r²SCAN run on CrVZrN3 [P3m1], +1.5% biaxial strain in the (0001) plane, other dimensions held finished: magnetic moment = 0.75 μ_B/atom
r2SCAN+D3(BJ) run on FeI4 [I-42m] finished: magnetic moment = 0.80 μ_B/atom
LDA run on RuPt4Ni3 [I4/mmm] finished: magnetic moment = 0.19 μ_B/atom
HSEsol run on MnCo7 [P-6m2] finished: magnetic moment = 2.06 μ_B/atom
LDA run on ScCrO4 [Cmcm] finished: magnetic moment = 0.17 μ_B/atom
r2SCAN+rVV10 run on Co2InAg3Al4 [Amm2] finished: magnetic moment = 0.13 μ_B/atom
PBEsol+SOC run on BaCa2CuSi2O8 [P-3m1] finished: magnetic moment = 0.07 μ_B/atom
GGA-PBEsol run on FeCuGe [Cmcm] finished: magnetic moment = 0.00 μ_B/atom
PBEsol+SOC run on MnIr3Al2 [P-3m1], 15 GPa finished: magnetic moment = 0.66 μ_B/atom
GGA-PBEsol run on FeNiCu2 [I-4m2] finished: magnetic moment = 0.85 μ_B/atom
LDA run on Co2PtPdNi4 [Pmm2] finished: magnetic moment = 0.86 μ_B/atom
HSE run on low-temperature orthorhombic La2NiO4, 10 GPa (remark: doubtful: the run may have ended in a false, metastable or unconverged electronic or spin state) finished: magnetic moment = 0.00 μ_B/atom
GGA-PBEsol run on Ru5Co2 [C2/m], parallel spin configuration finished: magnetic moment = 0.42 μ_B/atom
GGA-PBEsol run on PtFeCo6 [Cmmm] finished: magnetic moment = 1.60 μ_B/atom
HSE run on MnAuCoGe [F-43m], using the MnRhCoGe cell parameters finished: magnetic moment = 1.58 μ_B/atom
PBEsol+SOC run on HfMnCoPt [Pmmm], (001) in-plane biaxial strain of -1% finished: magnetic moment = 0.94 μ_B/atom
rev-vdW-DF2 run on HoSCl [Pmmn], uniaxial strain ∥ [001]: +0.75% finished: magnetic moment = 1.33 μ_B/atom
HSE run on Ba3IrO6 [C2/m] finished: magnetic moment = 0.30 μ_B/atom
optB88-vdW run on Fe6GaGe [P-6m2] finished: magnetic moment = 1.64 μ_B/atom
LDA run on Mn2CoSn [F-43m] finished: magnetic moment = 0.75 μ_B/atom; vs measured: saturation moment per atom 0.745 μB (polycrystal, 5 K, SQUID)
GGA-PBEsol run on Co2Cu5Ni5 [C2/m], (001) in-plane biaxial strain of +0.75% finished: magnetic moment = 0.46 μ_B/atom
HSE run on CrVF6 [R-3] finished: magnetic moment = 0.62 μ_B/atom
r2SCAN+D3(BJ) run on VWS3Se [R3m], using the NbWS3Se cell parameters finished: magnetic moment = 0.16 μ_B/atom
LDA run on Ti2Co3Cu [R-3m] finished: magnetic moment = 0.25 μ_B/atom